Simulation summary

B2 AlPd, +0.8% isotropic strain within the (001) plane | DFT-HSE06 | calculated band-gap energy 0.0 eV
CuNCO in P21/m, +0.75% biaxial strain in the (001) plane | TPSSh | calculated lowest direct band-gap energy E_dir 4.098 eV
C6FI2N3O6 in C2 | rVV10 | volume 16 A^3/atom
Nb3Bi4LiO14 in C2/c | r2SCAN+D3(BJ) (remark: without LO-TO splitting) | ω_max(Γ) 855 cm⁻¹
AlPdZrLi in P-43m | DFT-PBEsol | volume 16 A^3/atom
ZrWN2 in P-6, -2% biaxial strain in the (0001) plane | DFT-r2SCAN | perpendicular strain ε⊥ along the (0001) normal 1.147 %
CuRu2Ti3 in I4/mmm, I4/mmm atomic arrangement with 56% mixed pairs | PET-OMAD-S (machine-learned potential) | volume 14 A^3/atom
epsilon-FeSi in P213, -1.5% biaxial strain in the (110) plane | DFT-HSE06 | volumetric mass density 6.770 g/cc | mean distance to the closest neighbouring atom 2.226 Å | shortest Fe nearest-neighbour distance 2.213 Å | maximum first-shell bond length around iron 2.694 Å | perpendicular strain ε⊥ along the (110) normal 0.800 % [measured: unstrained FeSi (cubic, P213): density = 6.1 g/cm³ (298 K)]
ZnCoBa2O2S2 in P3m1 | BEEF-vdW | onset energy of strong light absorption (abs. coeff. 10/μm) 2.689 eV | reflectivity at 589 nm 16.46 % | refractive index at 589 nm 2.356 | extinction coefficient at 589 nm 0.135 | refractive index at 193 nm 2.235 | extinction coefficient at 193 nm 1.381
GaIr3La2Si4 in P-4m2, at p = 1.5 GPa | DFT-r2SCAN | lattice parameter a 4.222 Å | lattice constant c 9.999 Å | volumetric mass density 9.655 g/cc | mean distance to the closest neighbouring atom 2.590 Å | shortest La nearest-neighbour distance 3.198 Å | maximum first-shell bond length around lanthanum 3.306 Å
Mg2CaS3 in C2/c | optB88-vdW (remark: doubtful: it includes the strain energy of another functional's geometry) | E_f -1.9 eV/atom
MoNb4Si3C8 in P3m1, +1.6% isotropic strain within the (0001) plane | DFT-r2SCAN | lattice parameter a 3.274 Å | lattice constant c 22.17 Å | volumetric mass density 5.228 g/cc | mean distance to the closest neighbouring atom 1.989 Å | shortest Si nearest-neighbour distance 1.910 Å | maximum first-shell bond length around silicon 1.975 Å
Ni2Te in Cmcm | DFT-HSE06 | calculated band-gap energy 0.0 eV
PbPdI6 in R-3m, +1.5% isotropic strain within the (0001) plane | r2SCAN-L | strain-induced change in total energy 0.706 meV/atom | average in-plane normal stress (+ tensile, − compressive) 0.206 GPa
K4HClBr2 in P2/m | r2SCAN-L | calculated lowest direct band-gap energy E_dir 4.381 eV
PbCsI3 in Cmcm, +0.8% isotropic strain within the (001) plane | WC | volume 45 A^3/atom [measured: unstrained PbCsI3 (Pnma): volume = 47.46 Å³/atom (295 K, diffraction)]
ordered Sn0.75Ge0.25Te in Pmmm | WC (remark: doubtful: it includes the strain energy of another functional's geometry) | E − E(P2/c ordering) 2.202 meV/atom
AlGaPAs in Pmm2, -3% isotropic strain within the (001) plane | sX-LDA | calculated band-gap energy 1.3 eV
KNaMnCl6 in C2, spins up-up-down | PBE0 | largest local spin magnetic moment μ_spin 3.068 μB | energy relative to the ferromagnetically initialized state 0.179 meV per Mn atom
Ga6NiCa in P4/mmm | DFT-r2SCAN | E_f -0.4 eV/atom
RuInO4 in P21/c, +3% biaxial strain in the (001) plane | DFT-PBEsol | magnetic moment 0.2 μ_B/atom
Ca2CdPt4Ge3 in P-4m2 | revTPSS | volume 19 A^3/atom
Al2CS in I-42d | MS2 (remark: doubtful) | hole effective mass (harmonic mean over directions) 0.523 m_e
Zr2TiGa3 in P4/mmm | DFT-PBEsol | E_f -0.5 eV/atom
C8H6N2O2S4 in P-1, at 0.5 GPa | HISS | calculated lowest direct band-gap energy E_dir 2.263 eV | hole effective mass (harmonic mean over directions) 0.778 m_e
AuTlRb2H6 in Fm-3m | PET-MAD-S 1.6 (machine-learned potential) (remark: without LO-TO splitting) | ω_max(Γ) 1210 cm⁻¹
HfAg2S2Se in C2/m | PET-OMat-S (machine-learned potential) | volume 24 A^3/atom
Ag2SnPbTe4 in Fmm2 | DFT-r2SCAN | E_f -0.2 eV/atom
double perovskite SmNaCs2Cl6, at p = 2 GPa | MACE-MPA-0 (machine-learned potential) | volume 31 A^3/atom
MoWV2S8 in Imm2 | DFT (LDA) (remark: doubtful) | E_f -1.2 eV/atom
Ni3Na2O4 in Immm | MACE-MPA-0 (machine-learned potential) | volume 12 A^3/atom
Ni10SeS7 in P1 | DFT-HSE06 | calculated band-gap energy 0.0 eV